DFT results

Task: estimate the optB88-vdW result for the (100) surface plane of CuZrSiAs [#129] (7.3 Å thick layer).
Answer: work function 4.53 eV

Q: What does PBE give for the (010) surface plane of WVSi₄ [#65] (7.8 Å thick layer)?
A: The work function is 4.36 eV.

In experiments on Ge (Fd-3m), the work function is 4.8 eV (single crystal, (111) face, 300 K, cleaved surface, photoelectric).
Q: What does PBEsol give for the (111) surface plane of simple cubic germanium [#221] (9.2 Å thick layer)?
A: The work function is 4.48 eV.

Task: estimate the PBE result for the (112̄0) surface plane of NbTaCN [#156] (7.5 Å thick layer).
Answer: work function 4.19 eV

Q: What does optB88-vdW give for the (001) surface of GeSb [Fm-3m] (5.7 Å film)?
A: The work function is 4.72 eV.

Q: What does PBEsol give for the (100) surface of TaNbSb2 [Imm2] (7.4 Å film)?
A: The work function is 4.41 eV.

In experiments on NbN (phase not stated), the work function is 3.92 eV.
Q: What does PBE+rVV10L give for the (112̄0) surface plane of WC-type niobium(III) nitride (8.8 Å thick layer)?
A: The work function is 4.19 eV.

Q: What does r2SCAN give for a (001)-oriented slab of yttrium monoarsenide (≈12 Å thick, Y → La substitution at the outermost Y sites)?
A: The work function is 3.24 eV.

Task: estimate the r2SCAN result for the (110) surface of half-Heusler YAuSn [F-43m] (9.4 Å film).
Answer: work function 3.81 eV

Task: estimate the PBE result for the (110) surface plane of VTaC₂ [#123] (6.5 Å thick layer).
Answer: work function 3.76 eV

Task: estimate the PBE result for the (110) surface plane of SnZnIrRu [#99] (8.8 Å thick layer).
Answer: work function 4.52 eV

When the (111) surface of Nb (Im-3m) is measured, the work function is 4.36 eV (bcc, single crystal, (111) face).
Task: estimate the r2SCAN result for the (111) surface plane of columbium (5.6 Å thick layer).
Answer: work function 3.58 eV

Q: What does PBE give for the (100) surface plane of Al₄CuPt [#97] (12.3 Å thick layer)?
A: The work function is 4.27 eV.

In the lab, TaS2 (P63/mmc) shows a work function of 5.6 eV.
Task: estimate the PBE+D3(BJ) result for a sheet of 3R-TaS2 [R3m] (3 layers).
Answer: work function 5.96 eV

Q: What does PBEsol give for the (0001) surface of MnCo2 [P-3m1] (5.9 Å film) (remark: doubtful)?
A: The work function is 4.98 eV.

Q: What does PBEsol give for the (100) surface of Li2BaGa2 [I4/mmm] (9.9 Å film)?
A: The work function is 2.81 eV.